[Stillinger-Weber (force field)] CdHgS2 in Pna21: volume = 25.0 Å³/atom
[DFT-LDA] Sr2CoPd3Al4 in P-4m2, at the lattice parameters of Sr2CoPd3Ga4: net magnetic moment = 0.00 μB/atom
[r2SCAN+rVV10] SiC in P63/mmc: volume = 14.8 Å³/atom; vs observed: SiC (24-layer polytype, R3m): volume = 10.37 Å³/atom (diffraction)
[PBEsol+DMFT] Pb2RuBiO6 in Fm-3m, at the lattice parameters of Ba2RuBiO6: largest lasting moment of a d shell in the paramagnet = 2.410 μB, largest instantaneous moment of a d shell = 2.724 μB
[GGA-PBEsol] wolframite-type magnesium tungsten oxide in P2/c, uniaxially strained by +1.5% along [100] (remark: doubtful): hole mass (harmonic mean over directions) = 2.386 m_e
[PET-OMat-S (machine-learned potential)] HfCr2AlC2 in P63/mmc (remark: without LO-TO splitting): highest zone-center phonon frequency = 626 cm-1
[RPA@PBEsol] rocksaline MgWN2 (remark: doubtful: it includes the strain energy of another functional's geometry): formation energy = -0.96 eV/atom
[DFT-LDA] CsMoTeO6 in P312 (remark: doubtful: it includes the strain energy of another functional's geometry): formation energy = -1.91 eV/atom
[PBE0] Cu2ZnSiTe4 in Fmm2: computed band gap = 1.70 eV; vs observed: Cu2ZnSiTe4 (stannite, I-42m): band gap = 1.47 eV (300 K, direct)
[GGA-PBEsol] Pd6Se in R-3m (remark: without LO-TO splitting): highest zone-center phonon frequency = 229 cm-1
[r²SCAN] Ga5AlP4Sb2 in Pmm2: volume = 22.9 Å³/atom
[GGA-PBEsol] NbWCr2 in Fm-3m: density of states within about 0.2 eV of the Fermi level = 0.606 states/eV per atom, mean Fermi velocity = 5.208 10⁵ m/s
[rMS-RPBEl] Ba2PdTe in R-3m: mean electron effective mass = 0.30 m_e
[HSE06+D3(BJ)] C46H26Br6N8O12 in P-1, at a pressure of 2 GPa: computed band gap = 2.17 eV
[HSE] Sr2YBiO2Te3 in Cm, +2.4% biaxial strain in the (001) plane: computed smallest direct gap = 2.569 eV, energy relative to the unstrained cell = 5.943 meV/atom, mean in-plane stress, positive in tension = 1.393 GPa
[rev-vdW-DF2] TaMo3Se8 in P-6m2, -1.6% biaxial strain in the (0001) plane: density of states within about 0.4 eV of the Fermi level = 0.250 states/eV per atom, energy relative to the unstrained cell = 7.239 meV/atom, mean in-plane stress, positive in tension = -3.458 GPa